First-principles data

With PET-OMat-S (machine-learned potential), we obtain for the Fe-Co-Ni compound Fe4Co4Ni5 (I4/m) a volume of 11 Å³ per atom. Calculations on CoCl3 (cobalt chloride) (R-3) with HSE06 (remark: doubtful) yield an electron effective mass of 2.63 electron masses. With PBEsol+D3(BJ), we obtain for the (11-20) face of rhombohedral KO3I (thickness t = 6.2 Å) (remark: doubtful: it includes the strain energy of another functional's geometry) a surface energy of 0.4 J/m². With TM, we obtain for ordered In0.125Ga0.875P0.625As0.375 (Pm) a calculated widest gap near the Fermi level of 1.137 eV and a calculated gap between filled and empty levels of 1.137 eV. With r2SCAN+rVV10, we obtain for an indium-on-gallium substitution (In_Ga) in Ga2Te5 (gallium telluride) (I4/m) (1 in every 8 substituted) (remark: doubtful: it includes the strain energy of another functional's geometry) a substitution energy of 0.0 eV. Calculations on a neutral vacancy on the rubidium sublattice (V_Rb) (site 2 of 2) in ordered Rb0.8K0.2H (R-3m) (40-atom host supercell, chemical potentials taken from the elemental phases) with r2SCAN yield a formation energy of 3.3 eV. Calculations on HfPo (Fm-3m) with PET-MAD-S 1.6 (machine-learned potential) yield a volume of 27 Å³ per atom. In the lab, HfPo (P63/mmc) shows a volume of 23.95 Å³/atom (diffraction). Calculations on Pt3CuAl2 (P4/mmm) with optB88-vdW yield a density of states within about 0.4 eV of the Fermi level of 0.316 states/eV per atom. Calculations on a rhenium-on-tantalum substitution (Re_Ta) (site 2 of 2) in Ta3N5 (tantalum nitride) (Cmcm) (1 in every 18 substituted) with r2SCAN yield a net spin moment of the cell of 2 μB and a largest spin moment on one atom of 0.878 μB. Calculations on a (10-10) film of Pt3GeBi5 (about 11 Å thick (on the ordered crystal's own axes), with Sb for the outermost Bi) with LDA (remark: doubtful) yield a density of states within about 0.2 eV of the Fermi level of 0.617 states/eV per atom. With PBEsol+DMFT, we obtain for a hafnium-on-titanium substitution (Hf_Ti) in gamma-CuTi-type TiAg (1 in every 16 substituted) a largest lasting moment of a d shell in the paramagnet of 0.115 μB and a largest instantaneous moment of a d shell of 1.671 μB. With r2SCAN+D3(BJ)-ATM, we obtain for a neutral zirconium-on-zinc antisite defect (Zr_Zn) in Zr-Zn-Ga compound Zr4ZnGa (P4/mcc) (24-atom host supercell) (remark: doubtful: the average over energy may be far from the value at the Fermi level itself, and can even change the other way) a density of states within about 0.4 eV of the Fermi level of 0.970 states/eV per atom. Calculations on Cs3ClBr2 (P-3m1) with r2SCAN yield a volume of 47 Å³ per atom. Calculations on an iron-on-indium substitution (Fe_In) in L12 Ni3In (1 in every 8 substituted) with PBEsol yield a lattice constant a of 3.660 Å, a mean distance from the doped site to its 12 nearest neighbours of 2.503 Å and a change in volume per atom of -1.838 %. With PET-OMat-S (machine-learned potential), we obtain for Ca5Mg4Al (P4/mmm) a volume of 30 Å³ per atom. With HSE06, we obtain for an antimony-on-iridium substitution (Sb_Ir) in post-perovskite CaIrO3 (1 in every 6 substituted) (remark: doubtful: it includes the strain energy of another functional's geometry) a substitution energy of -2.8 eV.